Calculated properties

- cubic PbCaF<sub>4</sub> (Fd-3m): hybrid DFT (HSE06) (remark: without LO-TO splitting) maximum zone-center phonon frequency (no LO-TO splitting) 357 cm⁻¹
- orthorhombic Ti<sub>3</sub>Dy<sub>2</sub>O<sub>9</sub> (Pnma): DFT (r2SCAN) (remark: without LO-TO splitting) maximum zone-center phonon frequency (no LO-TO splitting) 1019 cm⁻¹
- trigonal Li<sub>2</sub>PoF<sub>6</sub> (P-31m): DFT (r2SCAN) (remark: without LO-TO splitting) maximum zone-center phonon frequency (no LO-TO splitting) 522 cm⁻¹
- PbNi(CN)4 (P2/c): r2SCAN+rVV10 (remark: without LO-TO splitting) maximum zone-center phonon frequency (no LO-TO splitting) 2217 cm⁻¹
- tetragonal Ta<sub>9</sub>O<sub>25</sub>P (P4/n): DFT (r2SCAN) (remark: without LO-TO splitting) maximum zone-center phonon frequency (no LO-TO splitting) 1110 cm⁻¹
- rhombohedral NpLiO<sub>4</sub> (R-3m): DFT (r2SCAN) (remark: without LO-TO splitting) maximum zone-center phonon frequency (no LO-TO splitting) 739 cm⁻¹
- monoclinic CuLiO<sub>2</sub> (P2<sub>1</sub>/c): r2SCAN+rVV10 (remark: without LO-TO splitting) maximum zone-center phonon frequency (no LO-TO splitting) 642 cm⁻¹
- Rb7NbAs4 (Pmn21): r2SCAN+rVV10 (remark: without LO-TO splitting) maximum zone-center phonon frequency (no LO-TO splitting) 267 cm⁻¹
- Ba5Zr3Ti2O15 (R-3m): DFT (r2SCAN) (remark: without LO-TO splitting) maximum zone-center phonon frequency (no LO-TO splitting) 795 cm⁻¹
- LuGeF7 (P63/m): DFT (r2SCAN) (remark: without LO-TO splitting) maximum zone-center phonon frequency (no LO-TO splitting) 706 cm⁻¹
- hexagonal CuKTe (P6<sub>3</sub>/mmc): r2SCAN+rVV10 (remark: without LO-TO splitting) maximum zone-center phonon frequency (no LO-TO splitting) 183 cm⁻¹
- tetragonal HgZnS<sub>4</sub>C<sub>4</sub>N<sub>4</sub> (I-4): DFT (r2SCAN) (remark: without LO-TO splitting) maximum zone-center phonon frequency (no LO-TO splitting) 2220 cm⁻¹ [measured: highest zone-centre phonon = 2158 cm⁻¹ (powder, FTIR absorption)]
- trigonal NaKSO<sub>4</sub> (P3m1): DFT (r2SCAN) (remark: without LO-TO splitting) maximum zone-center phonon frequency (no LO-TO splitting) 1212 cm⁻¹
- Ag3Ta3O6(BO3)2 (P-62m): DFT (r2SCAN) (remark: without LO-TO splitting) maximum zone-center phonon frequency (no LO-TO splitting) 1367 cm⁻¹
- monoclinic IrRhI<sub>4</sub>Cl<sub>2</sub> (C2): r2SCAN+rVV10 (remark: without LO-TO splitting) maximum zone-center phonon frequency (no LO-TO splitting) 281 cm⁻¹
- orthorhombic YTaO<sub>4</sub> (yttrium tantalate) (Cmc2<sub>1</sub>): DFT (r2SCAN) (remark: without LO-TO splitting) maximum zone-center phonon frequency (no LO-TO splitting) 889 cm⁻¹ [measured: YTaO4 (C2/c): highest zone-centre phonon = 825 cm⁻¹ (powder, Raman at room temperature)]